Calculated properties

MnWCo3 [Cc]
functional: GAM
DOS within ~0.2 eV of EF: 0.980 states/eV per atom
degree of spin polarisation around EF: -32.52 %
largest atomic spin magnetic moment: 3.024 μB

monteponite (CdO)
functional: DFT (LDA)
average volume per atom: 12.6 Å3/atom
measured: volume 12.94 Å³/atom (diffraction)

ScMn2Ga4 [I4/mmm]
functional: r2SCAN+SOC
DOS within ~0.2 eV of EF: 0.562 states/eV per atom
largest atomic spin magnetic moment: 3.309 μB
largest magnitude of the atomic orbital moment μL: 0.007 μB

Na2Li4UO6 [P-3m1]
functional: MN12-SX
calculated VBM–CBM gap: 3.54 eV

La2Rh3Zn [R-3m]
functional: PET-MAD-S 1.6 (machine-learned potential)
bulk elastic modulus: 109 GPa

Ni2CdZn2Se5 [I-4m2]
functional: optB88-vdW
DOS within ~0.2 eV of EF: 0.587 states/eV per atom

W2CoPtNi2 [P4mm]
functional: PET-OMat-S (machine-learned potential)
Voigt–Reuss–Hill shear modulus: 90.08 GPa
E_VRH: 239.5 GPa
C11: 402.2 GPa
C12: 136.3 GPa
C13: 182.6 GPa
C33: 305.4 GPa

Li4SnSiS6 [P1], +3% uniaxial strain along [100]
functional: PET-OMAD-S (machine-learned potential)
average volume per atom: 20.6 Å3/atom

Ni2AgCu5 [Pmm2]
functional: HISS
average volume per atom: 12.2 Å3/atom

ScAl2B5N8 [P3m1]
functional: r2SCAN+D3(BJ)
heat of formation: -0.51 eV atom⁻¹

LiScNiSi [F-43m]
functional: DFT (LDA)
C44: 102.9 GPa
Voigt-Reuss-Hill Poisson ratio ν_VRH: 0.223
polycrystalline P-wave velocity: 7.321 km/s
shear sound speed (polycrystalline): 4.369 km/s
elastic Debye temperature θD: 620.5 K

RbMgCuTe2 [I-4m2], ε_[110] = +3%, uniaxial
functional: OFR2
remark: doubtful
reciprocal of the direction-averaged inverse hole effective mass: 0.623 m_0

In2Ga2Al3Sb7 [R3m]
functional: PET-MAD-S 1.6 (machine-learned potential)
remark: without LO-TO splitting
maximum zone-center phonon frequency (no LO-TO splitting): 319 cm⁻¹

BaNiTe2O8 [R-3]
functional: LAK
average volume per atom: 15.0 Å3/atom

chalcopyrite MgSiAs2, shear strain of +2.25% between the [100] and [001] directions
functional: GW (G₀W₀@r2SCAN)
lowest photon energy hν with α ≥ 10 μm⁻¹: 2.943 eV
reflectance (589 nm): 28.25 %
589 nm refractive index: 3.269
imaginary part of the refractive index at 589 nm: 0.001
193 nm refractive index: 1.776
imaginary part of the refractive index at 193 nm: 2.445

CCl3F3Si [C2/m], ε_[100] = +1.6%, uniaxial
functional: rVV10
remark: doubtful
reciprocal of the direction-averaged inverse hole effective mass: 2.477 m_0

KVTe2O8 [C2/m]
functional: SevenNet-l3i5 (machine-learned potential)
lowest ω_opt(Γ) (< 0 if imaginary): 38.75 cm⁻¹

Sc4AsS4 [C2/m]
functional: PET-OMAD-S (machine-learned potential)
remark: without LO-TO splitting
maximum zone-center phonon frequency (no LO-TO splitting): 333 cm⁻¹

Co4CuSn5 [P4/mmm]
functional: hybrid DFT (HSE06)
calculated VBM–CBM gap: 0.00 eV

Fe7Ni [Cmmm]
functional: WC
magnetic moment per atom: 1.94 μB per atom

TaTiSi4 [P2/c], +1.5% biaxial strain in the (100) plane
functional: DFT-PBEsol
DOS within ~0.4 eV of EF: 0.302 states/eV per atom
E_strain: 7.246 meV per atom
average in-plane stress (tensile positive): 5.333 GPa

YP5 [P21/m]
functional: hybrid DFT (HSE06)
calculated VBM–CBM gap: 0.71 eV

Cd4Mg6TeS3Se6 [Pm]
functional: hybrid DFT (HSE06)
calculated VBM–CBM gap: 2.19 eV

C16H22Br6F2As2Sn [P-1]
functional: rVV10
average volume per atom: 13.5 Å3/atom